Calculated properties

## Mg2AlBiO6 (space group R3)
AM05 results
calculated lowest direct bandgap: 1.635 eV

## BeAu2SiTe4 (space group I-42m)
MACE-MPA-0 (machine-learned potential) results
arithmetic mean of the Voigt and Reuss shear moduli: 13.17 GPa
VRH Young's modulus: 36.26 GPa
elastic tensor component C11: 62.14 GPa
elastic tensor component C12: 46.00 GPa
elastic tensor component C13: 41.59 GPa
elastic tensor component C33: 60.07 GPa

## In5Au3Cu3Pd (space group #156)
LDA results
V/N: 18.7 A^3/atom

## PbSi4O9 (space group #188)
PBEsol results
electron effective mass: 0.92 mₑ

## Ag2CuAlS4 (space group I-4)
PET-MAD-S 1.6 (machine-learned potential) results
lowest optical phonon frequency at Γ (imaginary shown as negative): 45.70 cm-1

## YInS2 (space group #67)
PBEsol results
DOS within ~0.2 eV of E_F: 0.185 states/eV per atom

## RuLuBa2O6 (space group #225), input cell with Fm-3m symmetry
r2SCAN results
maximum local spin moment: 2.037 Bohr magnetons
experimental value: ordered moment = 2.06 μB (powder, for Ru, neutron diffraction)

## Fe4Ni3Mn (space group Pmmm)
HSE06 results
remark: doubtful: it relaxed to a cell whose proportions differ from the given one's by over 8%
B_0: 144 GPa

## Ag3Nb (space group #221)
rev-vdW-DF2 results
DOS within ~0.2 eV of E_F: 2.146 states/eV per atom
mean Fermi speed: 1.838 10⁵ m/s

## Ga4Al3P6As (space group #160)
HSE06 results
calculated lowest direct bandgap: 2.282 eV

## Al3In2As3P2 (space group #44)
r2SCAN results
formation energy: -0.53 eV atom⁻¹

## Ga4Nb3Ti (space group #25)
r2SCAN+D3(BJ)-ATM results
DOS within ~0.2 eV of E_F: 0.382 states/eV per atom